compound & symmetry & system & method & remark & result & experiment \\
\hline
tetragonal Au$_8$Pt$_4$La & I4/mmm & - & HSE03 & - & C33 175.2 GPa; C44 45.51 GPa; polycrystalline Poisson's ratio ν (Hill average) 0.374 & - \\
monoclinic Ge$_2$Si$_2$C(010) slab & Cm & slab thickness = 5.4 Å & r²SCAN & - & density of states within about 0.2 eV of the Fermi energy 0.399 states/eV per atom & - \\
orthorhombic SnPd$_2$SrP & Fmm2 & - & r²SCAN & - & volume per atom 20.6 Å³ per atom & - \\
trigonal Fe$_5$Ge(11-20) slab & P-3m1 & slab thickness = 8.0 Å & r²SCAN & - & density of states within about 0.2 eV of the Fermi energy 0.552 states/eV per atom; spin polarization near E$_F$ -39.36 %; highest spin moment of any atom 2.970 Bohr magnetons & - \\
tetragonal Pt$_3$IrSr$_4$Si$_4$ & I-42m & - & PET-MAD-S 1.6 (machine-learned potential) & - & formation energy per atom -0.78 eV per atom & - \\
cubic AlZnRhIr & F-43m & Ni incorporated on the Rh sublattice, on 1 of 8 sublattice sites & LDA & - & density of states within about 0.4 eV of the Fermi energy 0.291 states/eV per atom & - \\
ordered YAs$_{0.5}$Sb$_{0.5}$ & - & (11-20) thin film, film thickness ~8 Å, plane indexed on the ordered lattice & r²SCAN & - & electron affinity (EA) 3.87 eV & - \\
PdTeI$_2$ & - & freestanding sheet & HSE & - & calculated max. energy gap near E$_F$ 0.767 eV; calculated occupied-unoccupied gap 0.767 eV & - \\
monoclinic AgAu$_2$Pd$_6$(100) slab & C2/m & slab thickness = 8.4 Å & TM & - & density of states within about 0.2 eV of the Fermi energy 1.419 states/eV per atom & - \\
tetragonal NiRuCaSi$_2$(100) slab & I-4m2 & slab thickness = 5.9 Å & BLYP & - & density of states within about 0.2 eV of the Fermi energy 0.650 states/eV per atom & - \\
monoclinic Sc$_7$Y$_3$(010) slab & C2/m & slab thickness = 4.7 Å & HSE & - & density of states within about 0.2 eV of the Fermi energy 1.314 states/eV per atom & - \\
orthorhombic Ni$_3$CoSi$_8$ & Fmmm & Sn incorporated on the Si sublattice, on 1 of 16 sublattice sites & r²SCAN & - & substitutional energy 1.61 eV & - \\
rhombohedral YLaGeSe & R3m & - & HSEsol & doubtful: the average over energy may be far from the value at the Fermi level itself, and can even change the other way & density of states within about 0.4 eV of the Fermi energy 0.193 states/eV per atom & - \\
Cu$_2$Pd$_3$Mg & - & (10-10) thin film, parent-cubic {211} orientation, thickness of about 7 Å, with replacement of the outermost copper by silver & GGA-PBEsol & - & density of states within about 0.2 eV of the Fermi energy 0.302 states/eV per atom & - \\
monoclinic Sn$_4$GeS$_4$Se$_6$ & Cm & freestanding sheet, N = 2 layers & MS0 & - & electron affinity (EA) 5.37 eV & - \\
orthorhombic LiNaFrP & Pmn2$_1$ & - & r²SCANh & doubtful: it includes the strain energy of another functional's geometry & mixing enthalpy with respect to Pmmn FrNa$_2$P and Pmmn FrLi$_2$P 46.60 meV/atom & - \\
tetragonal Sn$_8$NiMn$_3$ & P422 & - & r²SCAN & not the ground state & magnetization M 0.85 μ_B/atom & - \\
BiCoO3 & Pnma & (100) surface, 10.9 Å film & HSE12+SOC & - & calculated energy gap 2.28 eV & bulk BiCoO3 (tetragonal perovskite, P4mm): band gap 1.7 eV (powder, soft X-ray emission and absorption) \\
trigonal Pt$_2$Ta$_2$ZrSe$_{10}$ & P3m1 & neutral Pt vacancy (site 1 of 2), calculated in a cell of 45 atoms & r²SCAN+D3(BJ) & - & density of states within about 0.4 eV of the Fermi energy 0.346 states/eV per atom & - \\
tetragonal Al$_4$Cu$_2$Ag & I4mm & - & HSE & - & calculated energy gap 0.00 eV & - \\
tetragonal W$_3$Si$_4$ & I4/mmm & Zn incorporated on the Si sublattice (10-fold site), 12.5% Zn doping & HSE & - & density of states within about 0.4 eV of the Fermi energy 0.228 states/eV per atom & - \\
monoclinic Pd$_3$Ni$_3$C$_2$ & C2 & - & LDA & - & calculated energy gap 0.00 eV & - \\
Ir & R-3m & (10-11) surface, 11.7 Å film & GGA-PBEsol & - & E$_{surf}$ 2.82 J/m² & - \\
monoclinic Pd$_4$TiHfO$_{12}$ & C2/m & - & GGA-PBEsol & - & volume per atom 10.6 Å³ per atom & - \\
monoclinic YS$_2$(010) slab & C2/m & slab thickness = 6.4 Å & HISS+SOC & - & calculated energy gap 3.01 eV & - \\
tetragonal Sc$_4$SiTe$_3$(100) slab & I4/mmm & slab thickness = 8.5 Å & GGA-PBEsol & - & E$_{surf}$ 0.52 J/m² & - \\
NbMnCoGa & F-43m & (110) surface, 4.2 Å film & r²SCAN & - & calculated energy gap 0.00 eV & - \\
hexagonal SnPd$_6$Te$_2$ & P-62m & - & SevenNet-l3i5 (machine-learned potential) & - & C44 18.66 GPa; polycrystalline Poisson's ratio ν (Hill average) 0.430; longitudinal sound velocity v$_l$ (polycrystalline) 3.880 km s⁻¹; transverse acoustic velocity v$_T$ in polycrystalline form 1.361 km s⁻¹; Debye temperature from elastic constants 176.0 K & - \\
tetragonal KCsCl$_2$F$_2$ & I4mm & Rb incorporated on the Cs sublattice, on 1 of 5 sublattice sites & GGA-PBEsol & - & calculated max. energy gap near E$_F$ 2.963 eV; calculated occupied-unoccupied gap 2.963 eV & - \\
K2CdSnS4 & C2 & neutral K interstitial, 32-atom cell & r²SCAN+rVV10 & - & net spin magnetisation per cell 1 Bohr magnetons; highest spin moment of any atom 0.205 Bohr magnetons & - \\
trigonal Zn$_2$Cd$_4$Se$_5$Te & P3m1 & Sb incorporated on the Se sublattice (site 2 of 5), on 1 of 15 sublattice sites & vdW-DF-C09 & doubtful: it includes the strain energy of another functional's geometry & substitutional energy 2.14 eV & - \\
Ca2AlSi & - & (010) film, about 11 Å thick (on the ordered crystal's own axes), with Zr for the outermost Ca & r²SCAN & - & density of states within about 0.2 eV of the Fermi energy 0.893 states/eV per atom & - \\